Calculated properties

Crystal & Space group & Case & expt. & Theory & Remark & Result \\
\hline
ScMgPdCu & P4/nmm & - & - & r2SCAN & - & volume 16.6 Å³/atom \\
Bi2Al2V2O9 & Pbam & - & - & r2SCAN & the magnetic order is undecided & largest atomic moment 1.49 μB; magnetisation 0.24 T; size of the spin polarisation at Fermi level 100 % \\
ZrRu2S4 & Fd-3m & - & - & PBE & - & magnetic moment 0.00 μB/atom \\
CsBiF6 & R-3m & - & - & a learned potential, harmonic, on a structure that the potential relaxed and DFT didn't & - & lowest optical phonon at Γ (negative if imaginary) by a learned potential 7 cm⁻¹; highest phonon at Γ without the LO shift by a learned potential 597 cm⁻¹; lowest phonon among the waves that double the cell (negative if imaginary) by a learned potential -33 cm⁻¹; most imaginary phonon (negative, or 0 if there is none) by a learned potential -33 cm⁻¹; top of the phonon spectrum by a learned potential 625 cm⁻¹ \\
LiMnBO3 & P-6 & - & volume 10.11 Å³/atom (diffraction) & r2SCAN & - & volume 10.0 Å³/atom \\
Be5B12 & P1 & - & - & r2SCANh & - & volume 7.5 Å³/atom \\
KMo2O6 & P4/mmm & - & - & r2SCAN & - & magnetic moment 0.00 μB/atom \\
NaMgAs & F-43m & - & - & HSE06 & - & calculated least direct gap 1.69 eV \\
Na2Ca3V2F12 & Cm & - & - & r2SCAN+U & - & largest atomic moment 2.20 μB; magnetisation 0.00 T; lead of parallel spins over the best other order -72 meV per magnetic atom \\
CsScHfO4 & P-1 & gap: HSE06, wavelength: 589, thickness: 500 & - & r2SCAN & - & calculated Kane energy of the transition across the least direct gap 0.83 eV \\
Ni3S2Br2 & P6_3mc & - & - & r2SCAN+rVV10 & - & magnetic moment 0.00 μB/atom \\
RbTi3PbBi4 & P6/mmm & - & - & r2SCAN & - & formation energy -0.33 eV/atom \\
CsK2Sc(PO4)2 & P-3m1 & - & - & r2SCAN & - & magnetic moment 0.00 μB/atom \\
La2YCl9 & P6_3 & - & - & r2SCAN & - & magnetic moment 0.00 μB/atom \\
Zn2Ge3O8 & P4332 & - & density 5.72 g/cm³ (ordered spinel, X-ray density) & r2SCAN & - & density 5.71 g/cm³; energy above competing phases 5 meV/atom; cohesive energy 4.65 eV/atom \\
La2TiVO6 & P2_1/c & - & - & r2SCAN & - & largest atomic moment 1.89 μB; magnetisation 0.00 T; lead of parallel spins over the best other order -40.6 meV per magnetic atom \\
Tl2InBr3 & Amm2 & - & - & r2SCAN+rVV10 & - & energy above competing phases 9 meV/atom \\
Ba2AgAuAs2 & P-3m1 & - & - & HSE06 & - & density 7.27 g/cm³; energy above competing phases 3 meV/atom \\
K3TaSe4 & I-43m & no spin & - & r2SCAN & - & formation energy -1.32 eV/atom \\
ScVC2 & P6_3/mmc & - & - & r2SCAN & - & magnetic moment 0.00 μB/atom \\
NaBaAsO4 & P3m1 & - & - & r2SCAN & - & formation energy -2.26 eV/atom \\
(H3O)2LiAlF6 & P-3m1 & - & - & r2SCAN+rVV10 & - & formation energy -2.19 eV/atom \\
FeV3O9 & P6/mcc & - & - & r2SCAN+U & - & density 2.65 g/cm³; energy above competing phases 6 meV/atom \\
Cu4TiTe4 & Amm2 & - & - & r2SCAN & - & largest atomic moment 0.43 μB; magnetisation 0.02 T; size of the spin polarisation at Fermi level 62 %; lead of parallel spins over the best other order 3 meV per magnetic atom \\